DFT results

| compound | space group | theory | remark | compression modulus [GPa] | experiment |
|---|---|---|---|---|---|
| ordered Sc2PSe0.75S0.25 | #42 | PET-OMAD-S (machine-learned potential) | - | 87 | - |
| La2Pd3PtAgGa3 | Cm | PET-OMat-S (machine-learned potential) | - | 89 | - |
| Sr2Ca2MgIn3 | R3m | r2SCAN | - | 31 | - |
| CCrNTi | #99 | r2SCAN | doubtful | 255 | - |
| Cu4Si | #87 | PBEsol | - | 169 | - |
| ordered Ta0.5Nb0.5C | #160 | PET-OMat-S (machine-learned potential) | - | 300 | - |
| IrRhPd | P-3m1 | PET-OMat-S (machine-learned potential) | - | 233 | - |
| LaCoGeN | P4/nmm | MACE-MPA-0 (machine-learned potential) | - | 116 | - |
| Cu3GaMg2 | #194 | PBEsol | - | 101 | - |
| O8V2Zn3 | #166 | HSE06 | - | 131 | O8V2Zn3 (Cmce): bulk modulus 115 GPa (powder, high-pressure XRD to 15 GPa) |
| MgRh2Ta | #139 | PBEsol | - | 206 | - |
| C4Ti2WZr | #12 | r2SCAN | - | 280 | - |
| Co2FeMn | #123 | PBEsol | - | 220 | - |
| Pt5Zn4Zr | #123 | PBEsol | - | 199 | - |
| Co3Ir2NiPd2Si4 | #42 | r2SCAN | - | 235 | - |
| I6InRbTlY | #146 | PBEsol | - | 12 | - |